Computed values

As measured, unstrained WSe2 (2H, P63/mmc) has a band gap of 1.2 eV. With HSE06+D3, we obtain for 2H-WSe₂ (applied [11̄00]–[112̄0] shear of +2.25%) a calculated E_gap of 1.52 eV.
Calculations on VGeAs (I4mm) with GGA-PBEsol yield an average volume per atom of 14.4 Å3/atom.
With GGA-PBEsol, we obtain for Y₃Si₂ (P4/mbm) an E_form of -0.78 eV per atom.
With r²SCAN, we obtain for CuZn₂GaTe₄ (I4̄2m) (biaxially strained by +0.8% in the (100) plane) an average volume per atom of 28.1 Å3/atom.
With TM, we obtain for PbB₂GeO₆ (R3̄) an E_form of -2.02 eV per atom.
Calculations on Al₂BAs₃ (P3m1) (biaxially strained by +3% in the (0001) plane) with B3PW91 yield a calculated E_gap of 1.35 eV.
Calculations on SrCaNI (P3̄m1) with vdW-DF-cx yield an E_form of -1.69 eV per atom.
Calculations on LaNiAl₄Ge₂ (R3̄m) (biaxially strained by -1% in the (0001) plane) with MACE-MPA-0 (machine-learned potential) yield a strain-induced change in total energy of 1.582 meV/atom and an average in-plane normal stress (+ tensile, − compressive) of -1.296 GPa.
With GGA-PBEsol, we obtain for Mg₃CdS₄ (P4̄3m) a total (electronic + ionic) dielectric constant of 7.3.
Calculations on ZrTi₂Cu (P4/mmm) with r²SCAN+rVV10 yield an average volume per atom of 17.0 Å3/atom.
Calculations on In5N2AsSb2 (R3m) with GGA-PBEsol (remark: without LO-TO splitting) yield a highest Γ-point phonon frequency of 505 cm^-1.
Calculations on HfZrTiS6 (Cm) (-2.4% uniaxial strain along [010]) with HSE06+D3(BJ) yield a calculated direct band gap of 1.224 eV.
Calculations on Sn₄AsSbBr₂ (P2/m) with N12-SX yield an average volume per atom of 30.4 Å3/atom.
Calculations on Hf₂Se (P6₃/mmc) with HISS (remark: without LO-TO splitting) yield a highest Γ-point phonon frequency of 223 cm^-1.
With HSE, we obtain for CuNiGe₃O₈ (Cm) (biaxially strained by -1.5% in the (100) plane) an average volume per atom of 10.1 Å3/atom.
Calculations on In₅AlP₄As₂ (P3m1) with GGA-PBEsol yield a C44 of 24.92 GPa, a ν_VRH of 0.286, an empirical-model Hv of 4.432 GPa, a polycrystalline longitudinal sound velocity of 4.556 km s⁻¹, a speed of sound (shear waves, polycrystal) of 2.496 km s⁻¹ and a θD from the mean sound velocity of 280.8 K.
With GGA-PBEsol, we obtain for Pb₆S₅Te (C2/m) a softest optical mode frequency at q = 0 (negative if unstable) of 16.50 cm^-1.
Calculations on Zr₂Ir₃Cd₂ (R3̄m) with r²SCAN yield a softest optical mode frequency at q = 0 (negative if unstable) of 71.39 cm^-1.
As measured, Mg2GeO4 (Fd-3m) has a volume of 10.01 Å³/atom (diffraction). Calculations on Mg₂GeO₄ (Imma) with r²SCAN+SOC yield an average volume per atom of 10.2 Å3/atom.
Experimentally, PbSnO3 (Fd-3m) has a band gap of 2.8 eV (powder, UV-vis diffuse reflectance). With HSE, we obtain for PbSnO₃ (R3̄) (remark: doubtful: it relaxed to a cell whose proportions differ from the given one's by over 8%) a calculated E_gap of 4.49 eV.
As measured, MgGeO3 (C2/c) has a volume of 10.88 Å³/atom (293 K, diffraction). Calculations on post-perovskite MgGeO₃ (Cmcm) with r²SCAN yield an average volume per atom of 9.1 Å3/atom.
With HSE06+D3(BJ), we obtain for Zr₃S₅Se (Cm) (in the Sn₃S₅Se lattice) a calculated E_gap of 1.32 eV.
With r²SCAN+SOC, we obtain for CrC2 (P6/mmm) (remark: not the ground state) a net spin moment of 0.80 Bohr magnetons per atom.
With optB88-vdW, we obtain for ZrSn₂S₄Se₂ (P3m1) an average volume per atom of 24.5 Å3/atom.
Calculations on Mg₆Hf₂ZrIn₃ (C2/m) (at 8 gigapascals) with r²SCAN+rVV10 yield an average volume per atom of 19.1 Å3/atom.
With GGA-PBEsol, we obtain for SrCa₃Li₂ (P4mm) (in the SrCa₃Zn₂ lattice) an ab-plane electron-phonon resistivity at 300 K of 19.10 μΩ-cm, a phonon-limited electrical resistivity ρc at 300 K of 20.61 μΩ-cm, an electron-phonon mass enhancement parameter λ of 0.350 and an electron MFP at 300 K of 10.64 nm.
With LDA, we obtain for TaWTiC₃ (R3) a density of states within about 0.2 eV of the Fermi energy of 0.898 states/eV per atom.
Calculations on NiPtAg₂O₄ (P2/m) (uniaxial strain ∥ [010]: -3%) with BEEF-vdW (remark: without LO-TO splitting) yield a highest Γ-point phonon frequency of 596 cm^-1.
Calculations on Na₂YAgBr₆ (R3) with HSE yield a C44 of 3.39 GPa, a highest Γ-point phonon frequency of the simulation cell of 202.0 cm^-1, a ν_VRH of 0.318, a polycrystalline longitudinal sound velocity of 2.232 km s⁻¹, a speed of sound (shear waves, polycrystal) of 1.153 km s⁻¹ and a θD from the mean sound velocity of 120.4 K.
Calculations on YZnNiSn₂ (I4̄m2) (in the YZnNiGe₂ lattice) with HSE yield a calculated E_gap of 0.00 eV.
Calculations on K₂PbF₂Cl₂ (I4/mmm) with HSE yield an E_form of -2.16 eV per atom.
Experiment gives BAs (cubic, F-43m) a Poisson's ratio of 0.22. Experiment gives BAs (zincblende, F-43m) a Debye temperature of 800 K. With GGA-PBEsol, we obtain for w-BAs a C44 of 107.0 GPa, a highest Γ-point phonon frequency of the simulation cell of 711.4 cm^-1, a ν_VRH of 0.149, a polycrystalline longitudinal sound velocity of 7.751 km s⁻¹, a speed of sound (shear waves, polycrystal) of 4.980 km s⁻¹ and a θD from the mean sound velocity of 681.9 K.